Simulation summary

Q: What does PBEsol give for hexagonal Hf₄NiGaN₂ (space group P6̄m2, No. 187)?
A: The volume is 15 A^3/atom.

Q: What does PBEsol give for hexagonal Ni₃Sn (space group P6₃/mmc, No. 194) (-2% uniaxial strain along [0001])?
A: The volume is 12 A^3/atom.
Experimentally, unstrained Ni3Sn (P63/mmc) has a volume of 12.89 Å³/atom (diffraction).

Q: What does BEEF-vdW give for monoclinic CdSn₅Te₆ (space group C2/m, No. 12) (+2% biaxial strain in the (001) plane)?
A: The volume is 34 A^3/atom.

Q: What does WC give for wurtzite CdTe (space group P6₃mc, No. 186)?
A: The volume is 34 A^3/atom.
In the lab, CdTe (F-43m) shows a volume of 34.01 Å³/atom (diffraction).

Q: What does PBEsol give for tetragonal RuCu₃Al₅ (space group I4̄m2, No. 119) (-2.4% uniaxial strain along [100])?
A: The volume is 15 A^3/atom.

Q: What does r²SCAN give for orthorhombic CaIrPb₂ (space group Cmcm, No. 63)?
A: The volume is 24 A^3/atom.

Task: estimate the HSE06 result for orthorhombic ordered NbPdGe₀.₅Si₀.₅ (space group Pmc2₁, No. 26).
Answer: volume 15 A^3/atom

Task: estimate the r²SCAN result for Sr2Fe3O5 (space group Cmmm) (spins alternating (100) planes).
Answer: volume 14 A^3/atom